1. Hf3CN2 (I4/mmm), (110) face, 4.6 Å slab: rev-vdW-DF2 work function 2.9 eV
2. KC (Immm): PBE+D3 calculated band gap 3.1 eV
3. ZnAl4HfN6 (Cm): PET-OMAD-S (machine-learned potential) volume 11 Å³/atom
4. Ti2Cu (I4/mmm), substitutional hafnium impurity at the titanium site (Hf_Ti), 1-in-18 replacement: r2SCAN lattice constant a 2.937 Å, lattice constant c 10.73 Å, mean distance from the doped site to its 12 nearest neighbours 2.871 Å, change in volume per atom 1.214 %
5. C54 TiGe2 (Fddd), (001) face, 6.6 Å slab: PBEsol mean distance to the nearest neighbour 2.641 Å, distance between the film's outermost nuclei 4.573 Å, shortest distance between two atoms 2.578 Å
6. Si5GeN8 (Pm), neutral Si vacancy (site 3 of 5), 28-atom cell: PBEsol+D3(BJ) (remark: doubtful: the moment doesn't fit the electron count, so bands are partly filled on this k-mesh) net spin moment of the cell 3.734 μB, largest spin moment on one atom 0.363 μB
7. Al3AsSb2 (P3m1), (11-20) face, 10.6 Å slab: HSE06 ionization energy 5.4 eV
8. AlSb (Cmcm), (110) face, 4.2 Å slab: PBEsol mean distance to the nearest neighbour 2.689 Å, distance between the film's outermost nuclei 2.838 Å, shortest distance between two atoms 2.689 Å
9. Zr2NbCN2 (Imm2), O substituting for N (site 2 of 2), 1 in 10: PBEsol (remark: doubtful: it relaxed to a cell whose proportions differ from the given one's by over 8%) substitution energy -1.5 eV
10. TiW (Cmmm): PBEsol density of states within about 0.2 eV of the Fermi level 1.352 states/eV per atom, mean Fermi velocity 4.188 10⁵ m/s
11. rock-salt LiCl (Fm-3m), (110) surface, 7.2 Å film: r2SCAN ionization energy 7.1 eV
12. Sn2GeSi (R3m): PBE (remark: doubtful) shear modulus (Hill average) 30.92 GPa, Young's modulus (Hill average) 76.96 GPa, elastic constant C11 95.72 GPa, elastic constant C12 31.29 GPa, elastic constant C13 23.78 GPa, elastic constant C33 102.9 GPa
13. Fe4Ni, (001)-cut slab, ca. 7 Å thick: PBE work function 3.8 eV
14. Cd3Zn2S4Te (Cm), substitutional manganese impurity at the zinc site (Mn_Zn) (next to 1 S and 3 Te), 1-in-6 replacement: PBE (remark: doubtful: it includes the strain energy of another functional's geometry) substitution energy 0.5 eV
15. TiS2 (I-42d), (110) face, 9.5 Å slab: PBE calculated band gap 1.2 eV; vs observed: bulk TiS2 (CdI2 type, P-3m1): band gap 0.3 eV (single crystal)
16. Na2Zn2S3 (P21/c), (010) face, 3.5 Å slab: PBEsol ionization energy 4.8 eV
17. GaAl2N3 (R3), neutral missing aluminum atom (v_Al) (site 1 of 2), supercell of 48 atoms: PBE net spin moment of the cell 3.001 μB, largest spin moment on one atom 0.427 μB
18. GaS (R-3m): PBE+D3(BJ) volume 22 Å³/atom; vs observed: GaS (P63/mmc): volume 21.57 Å³/atom (diffraction)
19. CuPt-ordered GaAlAs2, substitutional silicon impurity at the gallium site (Si_Ga), 1-in-7 replacement: SCAN (remark: doubtful: it includes the strain energy of another functional's geometry) substitution energy 1.7 eV
20. B27 TiSi, (010) face, 5.5 Å slab: PBE density of states within about 0.2 eV of the Fermi level 0.607 states/eV per atom
21. Hg2PBr (R3m), atomically thin sheet, 2 ML: PBE+D4 cleavage energy 0.3 J/m2
22. MgCo6Si6 (P6/mmm): RPBE density of states within about 0.4 eV of the Fermi level 0.465 states/eV per atom
23. In2Bi (P-6m2), (11-20) face, 10.9 Å slab: r2SCAN density of states within about 0.2 eV of the Fermi level 0.442 states/eV per atom
24. BaTeS2 (P-421m): PBE calculated band gap 1.2 eV
25. Pt4SeS3Te4, atomically thin sheet: PBE calculated band gap 1.0 eV
26. ScCdInO4 (R3m), (11-20) face, 5.1 Å slab: SevenNet-l3i5+D3(BJ) (machine-learned potential) surface energy 1.2 J/m2
27. WC-type TaC: MACE-MPA-0 (machine-learned potential) volume 12 Å³/atom; vs observed: TaC (Fm-3m): volume 11.04 Å³/atom (diffraction)
28. NiCuIn (P3m1), (11-20) face, 6.5 Å slab: LDA density of states within about 0.2 eV of the Fermi level 0.591 states/eV per atom
29. Li2MnO2 (P-3m1): PW91 largest spin moment on one atom 4.518 μB
30. berndtite (SnS2) (P-3m1), atomically thin sheet, 4 ML: optB88-vdW ionization energy 7.0 eV; vs observed: SnS2 (P-3m1): ionisation energy 6.44 eV (single crystal, 300 K, slight surface contamination, possible band bending, XPS)
31. cubic SrTiO3 (Pm-3m): r2SCAN volume 12 Å³/atom; vs observed: volume 11.91 Å³/atom (diffraction)
32. K2MoCl6 (Fm-3m), (111) face, 16.8 Å slab: PBEsol (remark: doubtful) density of states within about 0.2 eV of the Fermi level 0.588 states/eV per atom, spin polarisation near the Fermi level 100 %